Formula	Symmetry	System	Functional	Remark	Result	experiment
strontium iron niobate	P2$_{1}$/c, monoclinic	neutral niobium antisite on the iron site, 40 atoms/cell	PBEsol0	not the ground state	theoretical widest gap near the Fermi level 1.498 eV; theoretical gap between filled and empty levels 0.000 eV; net spin moment of the cell 13 μB; largest spin moment on one atom 4.030 μB	undoped Sr2FeNbO6 (cubic double perovskite, Fm-3m): band gap = 2.06 eV
FrTe	Pbam, orthorhombic	-	sX-LDA	-	theoretical widest gap near the Fermi level 1.323 eV; theoretical gap between filled and empty levels 1.323 eV	-
PbAl$_{2}$ZrO$_{6}$	R3, rhombohedral	neutral zirconium antisite on the aluminum site (site 1 of 2), 70 atoms/cell	DD-r2SCANH	-	theoretical widest gap near the Fermi level 2.830 eV; theoretical gap between filled and empty levels 2.169 eV; net spin moment of the cell 1 μB; largest spin moment on one atom 0.270 μB	-
La$_{4}$NS$_{3}$Cl$_{3}$	P6$_{3}$mc, hexagonal	-	r2SCAN+D3(BJ)-ATM	-	theoretical widest gap near the Fermi level 3.350 eV; theoretical gap between filled and empty levels 3.350 eV	-
Sc$_{2}$In$_{3}$Ga$_{3}$N$_{8}$	P3m1, trigonal	neutral scandium antisite on the indium site (site 3 of 3), 48 atoms/cell	RS-DDH	-	theoretical widest gap near the Fermi level 1.903 eV; theoretical gap between filled and empty levels 1.903 eV	-
silver aluminium oxide	Pna2$_{1}$, orthorhombic	substitutional niobium impurity at the silver site, substitution level 1/8	RS-DDH	doubtful: the moment doesn't fit the electron count, so bands are partly filled on this k-mesh	theoretical widest gap near the Fermi level 1.817 eV; theoretical gap between filled and empty levels 0.000 eV; net spin moment of the cell 2.5 μB; largest spin moment on one atom 1.502 μB	undoped AgAlO2 (Pna21): band gap = 2.83 eV
InAl5Sb6	Pm	Ti substituting for Al (site 3 of 5), 1 in 10	LDA	doubtful	theoretical widest gap near the Fermi level 0.345 eV	-
copper(I) tetracyanoborate	P-43m, cubic	substitutional gallium impurity at the copper site, substitution level 1/4	r2SCAN+D4	-	theoretical widest gap near the Fermi level 2.471 eV; theoretical gap between filled and empty levels 0.000 eV	-
CsRb$_{2}$YI$_{6}$	R3, rhombohedral	substitutional tellurium impurity at the iodine site (site 1 of 2), substitution level 1/18	HSE06	-	theoretical widest gap near the Fermi level 2.319 eV; theoretical gap between filled and empty levels 1.443 eV; net spin moment of the cell 1 μB; largest spin moment on one atom 0.607 μB	-
VNCl$_{4}$	P-1, triclinic	substitutional oxygen impurity at the nitrogen site, substitution level 1/6	rVV10	doubtful	theoretical widest gap near the Fermi level 0.789 eV	-
Pb5SnS6	C2/m	-	HSE06	-	theoretical widest gap near the Fermi level 0.620 eV; theoretical gap between filled and empty levels 0.620 eV	-
cobalt metaborate	C2/c, monoclinic	substitutional antimony impurity at the cobalt site, 12.5% Sb substitution	HSE06	not the ground state	theoretical widest gap near the Fermi level 1.669 eV; theoretical gap between filled and empty levels 1.669 eV; net spin moment of the cell 20 μB; largest spin moment on one atom 2.711 μB	-